Computed values

compound, symmetry, theory, result, observed
orthorhombic Ac3AlSe6, Cmc21, Boltzmann equation in r²SCAN+rVV10, "share of the lattice thermal conductivity that is tunnelling between modes at 300 K by the Boltzmann equation in r2SCAN 6.25 %; ratio of the best direction's lattice thermal conductivity to the worst's at 300 K by the Boltzmann equation in r2SCAN 1.34; lattice thermal conductivity in its worst direction at 300 K by the Boltzmann equation in r2SCAN 1.53 W/(m K); mean width of the phonons, as a share of their frequency, at 300 K by the Boltzmann equation in r2SCAN 1.41 %; mean lattice thermal conductivity in r2SCAN with dispersion forces at 300 K 1.8 W/(m K)", -
rhombohedral Bi10Te3, R-3m, Boltzmann equation in r²SCAN+rVV10, "share of the lattice thermal conductivity that is tunnelling between modes at 300 K by the Boltzmann equation in r2SCAN 8.92 %; mean width of the phonons, as a share of their frequency, in r2SCAN with dispersion forces at 300 K 1.4 %", -
rhombohedral ordered Mg0.5Cd0.5Te0.5S0.5, R3m, Boltzmann equation in r²SCAN+rVV10, "share of the lattice thermal conductivity that is tunnelling between modes at 300 K by the Boltzmann equation in r2SCAN 1.25 %; ratio of the best direction's lattice thermal conductivity to the worst's at 300 K by the Boltzmann equation in r2SCAN 1.55; lattice thermal conductivity in its worst direction at 300 K by the Boltzmann equation in r2SCAN 5.06 W/(m K); mean width of the phonons, as a share of their frequency, at 300 K by the Boltzmann equation in r2SCAN 1.45 %; mean lattice thermal conductivity at 300 K by the Boltzmann equation in r2SCAN 6.91 W/(m K); mean lattice thermal conductivity in r2SCAN with dispersion forces at 300 K in grains of 20 nm 2.77 W/(m K)", -
tetragonal ordered Mg0.25Cd0.25Zn0.5Te, I-42m, Boltzmann equation in r²SCAN, "share of the lattice thermal conductivity that is tunnelling between modes at 300 K by the Boltzmann equation in r2SCAN 1.06 %; ratio of the best direction's lattice thermal conductivity to the worst's at 300 K by the Boltzmann equation in r2SCAN 1.07; lattice thermal conductivity in its worst direction at 300 K by the Boltzmann equation in r2SCAN 6.18 W/(m K); mean width of the phonons, as a share of their frequency, at 300 K by the Boltzmann equation in r2SCAN 1.09 %; mean lattice thermal conductivity in r2SCAN at 300 K 6.5 W/(m K)", -
rhombohedral Sc3AlO6, R-3, Boltzmann equation in r²SCAN, "share of the lattice thermal conductivity that is tunnelling between modes at 300 K by the Boltzmann equation in r2SCAN 4.50 %; ratio of the lattice thermal conductivity in r2SCAN at 300 K in the best direction to that in the worst 1.13; lattice thermal conductivity in r2SCAN at 300 K in the worst direction 16.07 W/(m K); mean width of the phonons, as a share of their frequency, in r2SCAN at 300 K 1.1 %; mean lattice thermal conductivity at 300 K by the Boltzmann equation in r2SCAN 17.50 W/(m K)", -
chalcopyrite MgSnP2, -, Boltzmann equation in r²SCAN+rVV10, "share of the lattice thermal conductivity that is tunnelling between modes at 300 K by the Boltzmann equation in r2SCAN 0.71 %; ratio of the best direction's lattice thermal conductivity to the worst's at 300 K by the Boltzmann equation in r2SCAN 1.13; lattice thermal conductivity in its worst direction at 300 K by the Boltzmann equation in r2SCAN 17.92 W/(m K); mean width of the phonons, as a share of their frequency, in r2SCAN with dispersion forces at 300 K 0.8 %; mean lattice thermal conductivity at 300 K by the Boltzmann equation in r2SCAN 18.70 W/(m K)", -
monoclinic SO3, P21/c, Boltzmann equation in r²SCAN+rVV10, "share of the lattice thermal conductivity that is tunnelling between modes at 300 K by the Boltzmann equation in r2SCAN 8.56 %; ratio of the best direction's lattice thermal conductivity to the worst's at 300 K by the Boltzmann equation in r2SCAN 5.64; lattice thermal conductivity in its worst direction at 300 K by the Boltzmann equation in r2SCAN 0.93 W/(m K); mean width of the phonons, as a share of their frequency, at 300 K by the Boltzmann equation in r2SCAN 3.32 %; mean lattice thermal conductivity in r2SCAN with dispersion forces at 300 K 2.38 W/(m K)", -
cubic PbCd6O8, Fm-3m, Boltzmann equation in r²SCAN, "share of the lattice thermal conductivity that is tunnelling between modes at 300 K by the Boltzmann equation in r2SCAN 12.05 %; ratio of the best direction's lattice thermal conductivity to the worst's at 300 K by the Boltzmann equation in r2SCAN 1.00; lattice thermal conductivity in r2SCAN at 300 K in the worst direction 3.76 W/(m K); mean width of the phonons, as a share of their frequency, at 300 K by the Boltzmann equation in r2SCAN 6.28 %; mean lattice thermal conductivity at 300 K by the Boltzmann equation in r2SCAN 3.76 W/(m K)", -
LiSrSbS3, P21/c, Boltzmann equation in r²SCAN, "share of the lattice thermal conductivity that is tunnelling between modes at 300 K by the Boltzmann equation in r2SCAN 14.13 %; ratio of the best direction's lattice thermal conductivity to the worst's at 300 K by the Boltzmann equation in r2SCAN 1.29; lattice thermal conductivity in its worst direction at 300 K by the Boltzmann equation in r2SCAN 1.23 W/(m K); mean width of the phonons, as a share of their frequency, at 300 K by the Boltzmann equation in r2SCAN 3.65 %; mean lattice thermal conductivity in r2SCAN at 300 K 1.37 W/(m K)", -
monoclinic Li4Ca2MgSi2N6, C2/m, Boltzmann equation in r²SCAN, "share of the lattice thermal conductivity that is tunnelling between modes at 300 K by the Boltzmann equation in r2SCAN 7.00 %; ratio of the best direction's lattice thermal conductivity to the worst's at 300 K by the Boltzmann equation in r2SCAN 1.67; lattice thermal conductivity in its worst direction at 300 K by the Boltzmann equation in r2SCAN 5.95 W/(m K); mean width of the phonons, as a share of their frequency, at 300 K by the Boltzmann equation in r2SCAN 2.20 %; mean lattice thermal conductivity in r2SCAN at 300 K 7.4 W/(m K)", -
Sr2In2SnS7, P21/m, Boltzmann equation in r²SCAN+rVV10, "share of the lattice thermal conductivity that is tunnelling between modes at 300 K by the Boltzmann equation in r2SCAN 11.91 %; ratio of the best direction's lattice thermal conductivity to the worst's at 300 K by the Boltzmann equation in r2SCAN 2.25; lattice thermal conductivity in its worst direction at 300 K by the Boltzmann equation in r2SCAN 1.48 W/(m K); mean width of the phonons, as a share of their frequency, at 300 K by the Boltzmann equation in r2SCAN 2.60 %; mean lattice thermal conductivity at 300 K by the Boltzmann equation in r2SCAN 2.21 W/(m K); mean lattice thermal conductivity in r2SCAN with dispersion forces at 300 K in grains of 20 nm 1.12 W/(m K)", -
chalcopyrite CuGaTe2, I-42d, Boltzmann equation in r²SCAN, "share of the lattice thermal conductivity that is tunnelling between modes at 300 K by the Boltzmann equation in r2SCAN 1.30 %; ratio of the best direction's lattice thermal conductivity to the worst's at 300 K by the Boltzmann equation in r2SCAN 1.00; lattice thermal conductivity in its worst direction at 300 K by the Boltzmann equation in r2SCAN 11.82 W/(m K); mean width of the phonons, as a share of their frequency, at 300 K by the Boltzmann equation in r2SCAN 1.00 %; mean lattice thermal conductivity at 300 K by the Boltzmann equation in r2SCAN 11.83 W/(m K)", thermal conductivity = 0.064 W/(cm K) (chalcopyrite)
tetragonal ordered CdSn0.5Ge0.5P2, I-4, Boltzmann equation in r²SCAN, "share of the lattice thermal conductivity that is tunnelling between modes at 300 K by the Boltzmann equation in r2SCAN 0.38 %; ratio of the best direction's lattice thermal conductivity to the worst's at 300 K by the Boltzmann equation in r2SCAN 1.08; lattice thermal conductivity in its worst direction at 300 K by the Boltzmann equation in r2SCAN 12.96 W/(m K); mean width of the phonons, as a share of their frequency, at 300 K by the Boltzmann equation in r2SCAN 0.57 %; mean lattice thermal conductivity in r2SCAN at 300 K 13.6 W/(m K)", -
orthorhombic Tl2SnO3, Pnma, Boltzmann equation in r²SCAN, "share of the lattice thermal conductivity that is tunnelling between modes at 300 K by the Boltzmann equation in r2SCAN 15.30 %; ratio of the best direction's lattice thermal conductivity to the worst's at 300 K by the Boltzmann equation in r2SCAN 7.08; lattice thermal conductivity in its worst direction at 300 K by the Boltzmann equation in r2SCAN 0.45 W/(m K); mean width of the phonons, as a share of their frequency, at 300 K by the Boltzmann equation in r2SCAN 5.26 %; mean lattice thermal conductivity in r2SCAN at 300 K 1.47 W/(m K)", -
Y2TeS2, Immm, Boltzmann equation in r²SCAN, "share of the lattice thermal conductivity that is tunnelling between modes at 300 K by the Boltzmann equation in r2SCAN 1.77 %; ratio of the best direction's lattice thermal conductivity to the worst's at 300 K by the Boltzmann equation in r2SCAN 1.56; lattice thermal conductivity in its worst direction at 300 K by the Boltzmann equation in r2SCAN 3.91 W/(m K); mean width of the phonons, as a share of their frequency, at 300 K by the Boltzmann equation in r2SCAN 3.88 %; mean lattice thermal conductivity at 300 K by the Boltzmann equation in r2SCAN 5.34 W/(m K)", -
CdSb-type ZnAs, -, Boltzmann equation in r²SCAN, "share of the lattice thermal conductivity that is tunnelling between modes at 300 K by the Boltzmann equation in r2SCAN 6.18 %; ratio of the best direction's lattice thermal conductivity to the worst's at 300 K by the Boltzmann equation in r2SCAN 1.24; lattice thermal conductivity in its worst direction at 300 K by the Boltzmann equation in r2SCAN 2.88 W/(m K); mean width of the phonons, as a share of their frequency, at 300 K by the Boltzmann equation in r2SCAN 3.95 %; mean lattice thermal conductivity in r2SCAN at 300 K 3.3 W/(m K)", "thermal conductivity = 2 W/(m K) (295 K, total conductivity measured at 2-400 K)"
orthorhombic LaScO3, -, Boltzmann equation in r²SCAN, "share of the lattice thermal conductivity that is tunnelling between modes at 300 K by the Boltzmann equation in r2SCAN 8.48 %; ratio of the best direction's lattice thermal conductivity to the worst's at 300 K by the Boltzmann equation in r2SCAN 1.18; lattice thermal conductivity in its worst direction at 300 K by the Boltzmann equation in r2SCAN 4.69 W/(m K); mean width of the phonons, as a share of their frequency, in r2SCAN at 300 K 2.6 %; mean lattice thermal conductivity at 300 K by the Boltzmann equation in r2SCAN 5.15 W/(m K)", -
orthorhombic Ca2GeO4, Pnma, Boltzmann equation in r²SCAN, "share of the lattice thermal conductivity that is tunnelling between modes at 300 K by the Boltzmann equation in r2SCAN 5.37 %; ratio of the best direction's lattice thermal conductivity to the worst's at 300 K by the Boltzmann equation in r2SCAN 1.58; lattice thermal conductivity in its worst direction at 300 K by the Boltzmann equation in r2SCAN 5.09 W/(m K); mean width of the phonons, as a share of their frequency, in r2SCAN at 300 K 1.6 %; mean lattice thermal conductivity at 300 K by the Boltzmann equation in r2SCAN 7.04 W/(m K)", "Ca2GeO4 (cunyite, Pnma): thermal conductivity = 0.03 W/(cm K) (298 K, Cr4+-doped laser crystal)"
tetragonal CdBeTe2, I-42d, Boltzmann equation in r²SCAN+rVV10, "share of the lattice thermal conductivity that is tunnelling between modes at 300 K by the Boltzmann equation in r2SCAN 1.47 %; ratio of the best direction's lattice thermal conductivity to the worst's at 300 K by the Boltzmann equation in r2SCAN 1.18; lattice thermal conductivity in its worst direction at 300 K by the Boltzmann equation in r2SCAN 5.83 W/(m K); mean width of the phonons, as a share of their frequency, at 300 K by the Boltzmann equation in r2SCAN 0.82 %; mean lattice thermal conductivity in r2SCAN with dispersion forces at 300 K 6.5 W/(m K)", -
triclinic ordered GeSe0.75S0.25, P-1, Boltzmann equation in r²SCAN+D4, "share of the lattice thermal conductivity that is tunnelling between modes at 300 K by the Boltzmann equation in r2SCAN 3.00 %; mean lattice thermal conductivity at 300 K by the Boltzmann equation in r2SCAN 3.88 W/(m K); mean width of the phonons, as a share of their frequency, in r2SCAN with dispersion forces at 300 K 1.0 %; lattice thermal conductivity in its worst direction at 300 K by the Boltzmann equation in r2SCAN 1.37 W/(m K); ratio of the lattice thermal conductivity in r2SCAN with dispersion forces at 300 K in the best direction to that in the worst 5.1", -
tetragonal Sr3Al2O6, I4/mmm, Boltzmann equation in r²SCAN, "share of the lattice thermal conductivity that is tunnelling between modes at 300 K by the Boltzmann equation in r2SCAN 5.47 %; ratio of the best direction's lattice thermal conductivity to the worst's at 300 K by the Boltzmann equation in r2SCAN 1.62; lattice thermal conductivity in its worst direction at 300 K by the Boltzmann equation in r2SCAN 6.32 W/(m K); mean width of the phonons, as a share of their frequency, at 300 K by the Boltzmann equation in r2SCAN 1.78 %; mean lattice thermal conductivity at 300 K by the Boltzmann equation in r2SCAN 8.93 W/(m K); mean lattice thermal conductivity in r2SCAN at 300 K in grains of 20 nm 4.56 W/(m K)", -
triclinic InSe3, P1, Boltzmann equation in r²SCAN+rVV10, "share of the lattice thermal conductivity that is tunnelling between modes at 300 K by the Boltzmann equation in r2SCAN 5.25 %; ratio of the best direction's lattice thermal conductivity to the worst's at 300 K by the Boltzmann equation in r2SCAN 4.04; lattice thermal conductivity in r2SCAN with dispersion forces at 300 K in the worst direction 0.509 W/(m K); mean width of the phonons, as a share of their frequency, in r2SCAN with dispersion forces at 300 K 2.2 %", -
trigonal Ca6N3I2Cl, P-3m1, Boltzmann equation in r²SCAN, "share of the lattice thermal conductivity that is tunnelling between modes at 300 K by the Boltzmann equation in r2SCAN 5.17 %; ratio of the best direction's lattice thermal conductivity to the worst's at 300 K by the Boltzmann equation in r2SCAN 3.48; lattice thermal conductivity in its worst direction at 300 K by the Boltzmann equation in r2SCAN 1.42 W/(m K); mean width of the phonons, as a share of their frequency, at 300 K by the Boltzmann equation in r2SCAN 2.94 %; mean lattice thermal conductivity at 300 K by the Boltzmann equation in r2SCAN 3.78 W/(m K); mean lattice thermal conductivity in r2SCAN at 300 K in grains of 20 nm 2.3 W/(m K)", -
trigonal MgZn2P2, P-3m1, Boltzmann equation in r²SCAN, "share of the lattice thermal conductivity that is tunnelling between modes at 300 K by the Boltzmann equation in r2SCAN 7.00 %; ratio of the best direction's lattice thermal conductivity to the worst's at 300 K by the Boltzmann equation in r2SCAN 1.46; lattice thermal conductivity in its worst direction at 300 K by the Boltzmann equation in r2SCAN 2.61 W/(m K); mean width of the phonons, as a share of their frequency, at 300 K by the Boltzmann equation in r2SCAN 4.60 %; mean lattice thermal conductivity at 300 K by the Boltzmann equation in r2SCAN 3.41 W/(m K)", -
Zn5Se4S, R3m, Boltzmann equation in r²SCAN, "share of the lattice thermal conductivity that is tunnelling between modes at 300 K by the Boltzmann equation in r2SCAN 1.21 %; ratio of the best direction's lattice thermal conductivity to the worst's at 300 K by the Boltzmann equation in r2SCAN 1.18; lattice thermal conductivity in its worst direction at 300 K by the Boltzmann equation in r2SCAN 13.30 W/(m K); mean width of the phonons, as a share of their frequency, at 300 K by the Boltzmann equation in r2SCAN 1.31 %; mean lattice thermal conductivity at 300 K by the Boltzmann equation in r2SCAN 14.91 W/(m K); mean lattice thermal conductivity in r2SCAN at 300 K in grains of 20 nm 3.03 W/(m K)", -
cubic Cd6PtO8, Fm-3m, Boltzmann equation in r²SCAN, "share of the lattice thermal conductivity that is tunnelling between modes at 300 K by the Boltzmann equation in r2SCAN 6.98 %; ratio of the best direction's lattice thermal conductivity to the worst's at 300 K by the Boltzmann equation in r2SCAN 1.00; lattice thermal conductivity in its worst direction at 300 K by the Boltzmann equation in r2SCAN 5.29 W/(m K); mean width of the phonons, as a share of their frequency, at 300 K by the Boltzmann equation in r2SCAN 3.88 %; mean lattice thermal conductivity in r2SCAN at 300 K 5.29 W/(m K)", -
Ge3Te4, R-3m, Boltzmann equation in r²SCAN+rVV10, "share of the lattice thermal conductivity that is tunnelling between modes at 300 K by the Boltzmann equation in r2SCAN 8.85 %; mean width of the phonons, as a share of their frequency, in r2SCAN with dispersion forces at 300 K 2.6 %", -
orthorhombic MgZr2O5, Cmcm, Boltzmann equation in r²SCAN, "share of the lattice thermal conductivity that is tunnelling between modes at 300 K by the Boltzmann equation in r2SCAN 4.73 %; ratio of the best direction's lattice thermal conductivity to the worst's at 300 K by the Boltzmann equation in r2SCAN 1.29; lattice thermal conductivity in its worst direction at 300 K by the Boltzmann equation in r2SCAN 8.06 W/(m K); mean width of the phonons, as a share of their frequency, in r2SCAN at 300 K 2.6 %; mean lattice thermal conductivity at 300 K by the Boltzmann equation in r2SCAN 9.50 W/(m K)", -
tetragonal CeOs4B4, P42/n, Boltzmann equation in r²SCAN, "share of the lattice thermal conductivity that is tunnelling between modes at 300 K by the Boltzmann equation in r2SCAN 0.93 %; mean width of the phonons, as a share of their frequency, in r2SCAN at 300 K 0.7 %", -
monoclinic Ca3Ga2Ge4O14, C2, Boltzmann equation in r²SCAN, "share of the lattice thermal conductivity that is tunnelling between modes at 300 K by the Boltzmann equation in r2SCAN 53.17 %; ratio of the best direction's lattice thermal conductivity to the worst's at 300 K by the Boltzmann equation in r2SCAN 1.29; lattice thermal conductivity in its worst direction at 300 K by the Boltzmann equation in r2SCAN 1.23 W/(m K); mean width of the phonons, as a share of their frequency, at 300 K by the Boltzmann equation in r2SCAN 5.18 %; mean lattice thermal conductivity in r2SCAN at 300 K 1.37 W/(m K)", -
rhombohedral BiMgO3, R3, Boltzmann equation in r²SCAN, "share of the lattice thermal conductivity that is tunnelling between modes at 300 K by the Boltzmann equation in r2SCAN 11.81 %; ratio of the best direction's lattice thermal conductivity to the worst's at 300 K by the Boltzmann equation in r2SCAN 1.03; lattice thermal conductivity in its worst direction at 300 K by the Boltzmann equation in r2SCAN 3.50 W/(m K); mean width of the phonons, as a share of their frequency, at 300 K by the Boltzmann equation in r2SCAN 3.07 %; mean lattice thermal conductivity at 300 K by the Boltzmann equation in r2SCAN 3.54 W/(m K)", -
tetragonal NdAsO4, I41/a, Boltzmann equation in r²SCAN, "share of the lattice thermal conductivity that is tunnelling between modes at 300 K by the Boltzmann equation in r2SCAN 2.70 %; ratio of the best direction's lattice thermal conductivity to the worst's at 300 K by the Boltzmann equation in r2SCAN 1.38; lattice thermal conductivity in its worst direction at 300 K by the Boltzmann equation in r2SCAN 6.83 W/(m K); mean width of the phonons, as a share of their frequency, at 300 K by the Boltzmann equation in r2SCAN 1.16 %; mean lattice thermal conductivity in r2SCAN at 300 K 8.55 W/(m K)", -